Computed values

Formula & Symmetry & Case & measured & Functional & Remark & Result \\
\hline
ZrInLiSe3 & P2_1/m & - & - & DFT (r2SCAN) & - & ⟨dNN⟩ (Li site, 8-fold coordination) 2.773 Å \\
Al2AgCuC2O2Cl8 & P1 & - & - & HSE06+D3(BJ) & - & calculated band gap Eg 5.44 eV \\
InPt2Mg & I4/mmm & biaxial ε∥ = -1.5%, (001) plane & - & DFT (PBEsol) & without LO-TO splitting & top zone-centre optical mode 299 cm⁻¹ \\
K3AlP2 & Ibam & - & K3AlP2 (P-1): volume = 29.67 Å³/atom (diffraction) & PET-OMAD-S (machine-learned potential) & - & atomic volume 28.3 Å^3/atom \\